compound	symmetry	system	observed	method	remark	result
Cd3S2Te	#15	-	-	r²SCAN	-	E_f -0.57 eV atom⁻¹
Sc4Y	#139	neutral point defect Y(Sc) (next to 12 Sc), yttrium-rich, 25 atoms/cell	-	HSE06	doubtful: it includes the strain energy of another functional's geometry	defect formation enthalpy ΔH_f 0.22 eV
Pd5Se8	#119	neutral point defect Pd(Se) (3-fold site), cell size N_atoms = 26	-	OFR2	-	mean density of states in a window of roughly ±0.4 eV centred on E_F 0.465 states/eV per atom
Ge2NSc6	#225	-	-	HSE06	doubtful: it includes the strain energy of another functional's geometry	E_f -0.84 eV atom⁻¹
BaFeTeO6	P312	neutral Te interstitial, 27-atom cell	-	SCAN+rVV10	-	theoretical energy of the lowest unoccupied state relative to the highest occupied state 0.000 eV
CrCu8	#139	(001) face, film thickness 5.4 Å	-	MACE-MPA-0 (machine-learned potential)	-	surface energy 1.42 J m⁻²
Ca2Pt4SnZn3	#115	neutral point defect Va(Ca), 30-atom simulation cell, with respect to the elemental phases	-	HSE06	doubtful: it includes the strain energy of another functional's geometry	defect formation enthalpy ΔH_f 3.70 eV
Co3Cu3Pt	#160	(11-20) face, film thickness 6.4 Å	-	PBEsol	-	work function 4.75 eV
ScSe2Y	#160	-	-	PET-OMat-S (machine-learned potential)	-	E_f -1.69 eV atom⁻¹
AlAs3In5N3	#8	point defect Si(As) (site 2 of 3), 1-in-9 replacement	-	PBEsol	-	energy of substitution 1.23 eV
AgO4PZn	#82	-	-	LDA	-	theoretical E_g (direct) 2.216 eV
Na2O4RbRe	#82	-	-	LDA	-	E_f -1.82 eV atom⁻¹
BaBi5	Immm	(100) surface, 5.1 Å film	-	r²SCAN	-	surface energy 0.19 J m⁻²
Co2ScTi	#123	point defect Y(Sc), 1-in-8 replacement	-	BEEF-vdW	-	mean density of states in a window of roughly ±0.4 eV centred on E_F 0.755 states/eV per atom; spin polarisation in the vicinity of the Fermi level 13.97 %; net spin magnetic moment per cell 8.3 μ_B; maximum local spin moment 0.735 μ_B
CuNb3	#129	neutral point defect Cu(Nb) (next to 1 Cu and 13 Nb), cell size N_atoms = 32	-	HSE06	-	mean density of states in a window of roughly ±0.4 eV centred on E_F 0.642 states/eV per atom
HfS2Se2Zr	#11	neutral point defect Se(Hf), cell size N_atoms = 24	-	HSE06+D3	-	theoretical maximum bandgap in the neighbourhood of the Fermi energy 1.461 eV; theoretical energy of the lowest unoccupied state relative to the highest occupied state 1.461 eV
LuSc5Se4S4	P-1	-	-	r²SCAN	-	cell volume per atom 21.8 Å^3/atom
Cu2NiTe4Zn	#121	point defect Se(Te), 1-in-16 replacement	-	r²SCAN+SOC	-	mean density of states in a window of roughly ±0.4 eV centred on E_F 0.684 states/eV per atom
Ruddlesden–Popper Ba3O7Sn2	-	vanadium replacing tin, 1-in-4 replacement	-	r²SCAN-L	-	net spin magnetic moment per cell 1 μ_B; maximum local spin moment 0.946 μ_B
ordered Ga0.4Al0.6N	#160	neutral point defect Va(Ga) (site 1 of 2), cell size N_atoms = 40	Ga0.4Al0.6N (alloy, P63mc): band gap = 5.0 eV (film, 10 K, band-edge photoluminescence peak)	N12	-	theoretical maximum bandgap in the neighbourhood of the Fermi energy 1.179 eV; theoretical energy of the lowest unoccupied state relative to the highest occupied state 0.308 eV
Ca3Zn	#63	neutral point defect B(i), calcium-rich, 24 atoms/cell	-	r²SCAN+D3(BJ)	doubtful	defect formation enthalpy ΔH_f 0.87 eV
delta′-Ti2N	I41/amd	Zr substituting for Ti, 1 in 20	-	LDA	-	mean density of states in a window of roughly ±0.4 eV centred on E_F 0.493 states/eV per atom
Si11Sn	#21	-	-	r²SCAN0	-	theoretical maximum bandgap in the neighbourhood of the Fermi energy 1.811 eV; theoretical energy of the lowest unoccupied state relative to the highest occupied state 1.811 eV
BiC2Sc4Zn	#187	point defect Lu(Sc) (site 2 of 2), 1-in-16 replacement	-	PET-MAD-S 1.6 (machine-learned potential)	-	energy of substitution -0.09 eV
Ca2Ge3Pd4Sc	#115	-	-	HSEsol	-	bulk modulus K 99 GPa
CaMnNiP2	#119	-	-	MACE-MPA-0 (machine-learned potential)	without LO-TO splitting	top zone-centre optical mode 298 cm^-1
FH4Na5	#12	-	-	r²SCAN	-	theoretical E_g (direct) 5.131 eV
KLi4Rb3Te4	#107	-	-	HSE06	-	Voigt–Reuss–Hill shear modulus 11.43 GPa; aggregate Young's modulus Y (VRH) 28.58 GPa; energy of mixing ΔE_mix (reference states: RbLiTe and KLiTe, both in space group P4/nmm) 1.940 meV atom⁻¹; Poisson's ratio (Voigt–Reuss–Hill average) 0.250; aggregate compressional wave velocity V_P 3.079 km/s; polycrystalline transverse sound velocity 1.777 km/s
BiLuO6Sr2	#12	neutral point defect Lu(Sr), cell size N_atoms = 30	-	r²SCAN	-	net spin magnetic moment per cell 1 μ_B; maximum local spin moment 0.150 μ_B
TiPdSi	Pnma	(110) surface, 8.0 Å film	-	r²SCAN+D3(BJ)	doubtful: it includes the strain energy of another functional's geometry	surface energy 2.65 J m⁻²
MoS2Se6W3	#187	neutral point defect Mo(i), 36-atom simulation cell, with respect to the elemental phases	-	HSE06	doubtful: it includes the strain energy of another functional's geometry	defect formation enthalpy ΔH_f 3.23 eV
Hf2N3Sr	#12	-	-	PBEsol	-	mean density of states in a window of roughly ±0.4 eV centred on E_F 0.251 states/eV per atom